monoclinic Cd2ZnCl6 in C2/m, No. 12, freestanding sheet, 2 layers; PBE+D3(BJ); EA: 4.0 eV
MgO (magnesium oxide), (110) surface, 7.5 Å film; DFT (LDA); EA: 3.1 eV [observed: MgO (Fm-3m): electron affinity 1.2 eV]
GaSe (gallium selenide), freestanding sheet; DFT-r2SCAN; EA: 3.5 eV
zinc-blende cadmium selenide, (110) surface, 11.0 Å film; DFT-PBE; EA: 4.5 eV [observed: CdSe (hexagonal, P63mc): electron affinity 4.95 eV]
InGaO3 II, (10-10) surface, 5.8 Å film; DFT-PBEsol; EA: 5.0 eV
ordered Zr0.75Ti0.25S2, freestanding sheet; DFT-PBEsol; EA: 5.6 eV
orthorhombic CsKTe3 in Cmc2_1, No. 36, (110) surface, 6.9 Å film; PW91; EA: 3.1 eV
rutile magnesium fluoride, (110) surface, 16.4 Å film; PBE0; EA: 1.9 eV
orthorhombic SrSbBr in Fdd2, No. 43, (100) surface, 6.2 Å film; DFT-PBE (remark: doubtful: the cells may differ in a second way, such as a distortion that only some of them made, so their differences needn't come from the stated change); EA: 3.7 eV
rock-salt LiCl in Fm-3m, (110) surface, 12.6 Å film; DFT (LDA); EA: 1.7 eV
wurtzite SiGe in P63mc, (11-20) surface, 3.9 Å film, hydrogen-capped; HSE06@PBE; EA: 2.3 eV
2H-tungsten disulfide in P6_3/mmc, No. 194, freestanding sheet, 2 layers; DFT (LDA); EA: 4.2 eV [observed: WS2 (R3m): electron affinity 3.62 eV (film, 1 layer, inverse photoemission with UPS)]
ordered CrCl1.5Br1.5, freestanding sheet; RPBE+U (remark: doubtful); EA: 4.7 eV
CdSb in Pbca, (010) surface, 12.4 Å film; DFT (LDA); EA: 4.1 eV
Al3BN4, freestanding sheet; PBE+D3; EA: 2.4 eV
monoclinic ordered W0.5Mo0.5SSe in Cm, No. 8, freestanding sheet, 2 layers; DFT (LDA) (remark: doubtful); EA: 4.3 eV
monoclinic SnPtS2Se2 in C2/m, No. 12, freestanding sheet, 2 layers; r2SCAN+rVV10; EA: 5.0 eV
trigonal Ce2ZrO6 in P-3m1, No. 164, (10-10) surface, 6.6 Å film; DFT-PBE; EA: 3.8 eV
Mo2S3Se in Pm, sheet, 4 layers; SCAN (remark: doubtful); EA: 5.9 eV
trigonal B2NP in P3m1, No. 156, (11-20) surface, 7.2 Å film; DFT-HSE06; EA: 3.4 eV
tetragonal Ba2ZrS4 in I4/mmm, No. 139, (100) surface, 12.3 Å film; DFT (LDA); EA: 4.0 eV
rhombohedral CaZnO2 in R-3m, No. 166, (11-20) surface, 8.0 Å film; DFT-r2SCAN; EA: 2.3 eV
C (carbon), Si substitutional in a sheet, 1 in 32; BLYP (remark: doubtful); EA: 4.0 eV
Si (silicon), (110) surface, 7.7 Å film, hydrogen-capped; DFT-PBE; EA: 3.5 eV
orthorhombic ordered TiNCl0.75Br0.25 in Fmm2, No. 42, freestanding sheet, 1 layer; r2SCAN+D3(BJ) (remark: doubtful); EA: 5.9 eV
karrooite (MgTi2O5) in Cmcm, (001) surface, 15.2 Å film; DFT-PBE; EA: 3.9 eV
monoclinic Mg5ZnO6 in C2/m, No. 12, (100) surface, 6.4 Å film; DFT-PBE; EA: 2.2 eV
rhombohedral ordered PbS0.5Se0.5 in R-3m, No. 166, (11-20) surface, 8.5 Å film; DFT-PBEsol; EA: 3.5 eV
tetragonal ordered Mg0.5Cd0.5Te in I-42d, No. 122, (110) surface, 9.1 Å film; DFT (LDA); EA: 3.9 eV
rhombohedral BiSbTe3 in R3m, No. 160, freestanding sheet, 1 layer; optB86b-vdW; EA: 4.4 eV
CdCl2 (cadmium chloride), Cl-site Br in a sheet, 1 in 24; DFT-PBEsol; EA: 4.0 eV
rhombohedral ZnCl2 (zinc chloride) in R-3m, No. 166, freestanding sheet, 1 layer; r2SCAN+rVV10; EA: 2.9 eV